Simulation summary

Q: What does r2SCAN+rVV10 give for CuTeSeCl [P2₁/c, monoclinic]?
A: The average volume per atom is 25 Å³/atom.

Q: What does r2SCAN+rVV10 give for a randomly substituted solid solution of GaₓMn₁₋ₓSb (x = 0.933) [F-43m, cubic]?
A: The average volume per atom is 28 Å³/atom.

Q: What does r2SCAN give for BaCuSi₂P₃ [P2₁/m, monoclinic]?
A: The average volume per atom is 22 Å³/atom.

Q: What does r2SCAN give for a random alloy of ZnGe0.75Si0.25P2 [I-42d]?
A: The average volume per atom is 20 Å³/atom.

Task: estimate the r2SCAN result for Hf3TiO8 [P-1].
Answer: average volume per atom 11 Å³/atom

Task: estimate the r2SCAN result for CaPtSi₃ [I4mm, tetragonal].
Answer: average volume per atom 18 Å³/atom

Q: What does r2SCAN give for Ba₃V₂O₃S₄ [P6₃, hexagonal]?
A: The average volume per atom is 22 Å³/atom.
When it is measured, the volume is 22.12 Å³/atom (293 K, diffraction).

Task: estimate the r2SCAN result for a random alloy of YNb0.35Ta0.65O4 [C2/c].
Answer: average volume per atom 12 Å³/atom

Q: What does r2SCAN give for Pm2Ni3OsGe4 [P-4m2]?
A: The average volume per atom is 17 Å³/atom.

Q: What does r2SCAN give for a randomly substituted solid solution of Pt₂Si₁.₅Sn₁.₅ [P6₃/mmc, hexagonal]?
A: The average volume per atom is 19 Å³/atom.

Q: What does r2SCAN+rVV10 give for a randomly substituted solid solution of ZnSnₓGe₁₋ₓAs₂ (x = 0.125) [I-42d, tetragonal]?
A: The average volume per atom is 23 Å³/atom.

Q: What does r2SCAN give for a random alloy of Ba0.25Sr0.75Cu2O2 [I41/amd]?
A: The average volume per atom is 15 Å³/atom.

Q: What does r2SCAN give for NaAl5Ti2O12 [Pbam]?
A: The average volume per atom is 10 Å³/atom.
Experiment gives it a volume of 10.28 Å³/atom (diffraction).

Task: estimate the r2SCAN+rVV10 result for CsBi₂CuBr₈ [P-1, triclinic].
Answer: average volume per atom 37 Å³/atom

Q: What does r2SCAN give for a randomly substituted solid solution of LuₓBi₁₋ₓVO₄ (x = 0.35) [I4₁/a, tetragonal]?
A: The average volume per atom is 12 Å³/atom.

Q: What does r2SCAN give for InTaF6 [Fm-3m]?
A: The average volume per atom is 26 Å³/atom.

Q: What does r2SCAN+rVV10 give for AgRuF₇ [P2₁/c, monoclinic]?
A: The average volume per atom is 14 Å³/atom.
When it is measured, the volume is 14.41 Å³/atom (diffraction).

Task: estimate the r2SCAN result for a randomly substituted solid solution of YₓSr₁₋ₓGe (x = 0.733) [Cmcm, orthorhombic].
Answer: average volume per atom 24 Å³/atom

Task: estimate the r2SCAN+rVV10 result for monoclinic GeAs.
Answer: average volume per atom 24 Å³/atom

Q: What does r2SCAN+rVV10 give for Ca₃Cu₂Ge₂P₄ [P-3m1, trigonal]?
A: The average volume per atom is 20 Å³/atom.

Task: estimate the r2SCAN+rVV10 result for ZrS2Cl2 [C2/m].
Answer: average volume per atom 23 Å³/atom

Task: estimate the r2SCAN+U result for SrV4O10 [P-1].
Answer: average volume per atom 13 Å³/atom

Task: estimate the r2SCAN result for rutile-type IrO₂.
Answer: average volume per atom 11 Å³/atom
Measurements on it find a volume of 10.68 Å³/atom (diffraction).

Task: estimate the r2SCAN result for keutschite (AgCu₂AsS₄).
Answer: average volume per atom 19 Å³/atom